DFT results

At the B3LYP level, orthorhombic LaO3Rh (r2SCAN-optimized structure) shows a computed electronic band gap of 2.5 eV. In experiments on it, the band gap is 1.35 eV.
At the HSE06 level, stibnite (S3Sb2) (structure from r2SCAN with the rVV10 vdW correction) shows a computed electronic band gap of 1.8 eV. Experiment gives it a band gap of 1.7 eV (orthorhombic stibnite, single crystal, optical absorption).
According to HSEsol, rhombohedral I3Sb (R-3) has a computed electronic band gap of 2.6 eV. As measured, it has a band gap of 2.3 eV.
According to PBE0, tetragonal spinel LiNbO4Zn (P4_322) has a computed electronic band gap of 5.4 eV.